Simulation summary

rhombohedral CaHfN2 (R-3m) was studied in r2SCAN+rVV10, where its shear modulus equals 144 GPa and its modulus of elasticity in tension equals 344 GPa. Within r2SCAN+rVV10, orthorhombic BaYAgTe3 (Cmcm) is found to have a shear modulus of 21 GPa and a modulus of elasticity in tension of 53 GPa. orthorhombic ZnInON (Pca21) was studied in r²SCAN, where its shear modulus equals 47 GPa and its modulus of elasticity in tension equals 127 GPa. Within r2SCAN+rVV10, orthorhombic BaAl2Ge2 (Pnma) is found to have a shear modulus of 40 GPa and a modulus of elasticity in tension of 97 GPa. Within r2SCAN+rVV10, tetragonal Y2PdSb2 (P-4m2) is found to have a shear modulus of 41 GPa and a modulus of elasticity in tension of 106 GPa. Within r²SCAN, rhombohedral YZrN2 (R-3m) is found to have a shear modulus of 156 GPa and a modulus of elasticity in tension of 378 GPa. Within r²SCAN, tetragonal ZrPd6Zn (P4/mmm) is found to have a shear modulus of 56 GPa and a modulus of elasticity in tension of 152 GPa. Within r2SCAN+rVV10, rhombohedral CdIn4P4S (R3m) is found to have a shear modulus of 30 GPa and a modulus of elasticity in tension of 78 GPa. Within r2SCAN+rVV10, orthorhombic Nb3SiTe6 (Pnma) is found to have a shear modulus of 26 GPa and a modulus of elasticity in tension of 63 GPa. Within r²SCAN, PaSc2Fe (Pnma) is found to have a shear modulus of 39 GPa and a modulus of elasticity in tension of 98 GPa. monoclinic Pb2BiTe2Se2 (C2/m) was studied in r2SCAN+rVV10, where its shear modulus equals 16 GPa and its modulus of elasticity in tension equals 41 GPa. Within r²SCAN, tetragonal Nb4CuSi (P4/mcc) is found to have a shear modulus of 94 GPa and a modulus of elasticity in tension of 242 GPa. Within r²SCAN, rhombohedral Sc3Al5O12 (R-3) is found to have a shear modulus of 113 GPa and a modulus of elasticity in tension of 289 GPa. Within r²SCAN, TlGeF3 (P1) is found to have a shear modulus of 5 GPa and a modulus of elasticity in tension of 12 GPa. Within LDA, rhombohedral Sb2Te3 (diantimony tritelluride) (R-3m) is found to have a shear modulus of 28 GPa and a modulus of elasticity in tension of 69 GPa. As measured, it has a shear modulus of 18 GPa (polycrystal, 300 K, resonant ultrasound) and a Young's modulus of 45 GPa (polycrystal, 300 K, resonant ultrasound). tetragonal Th2N2Te (I4/mmm) was studied in r²SCAN, where its shear modulus equals 41.1 GPa and its modulus of elasticity in tension equals 106 GPa.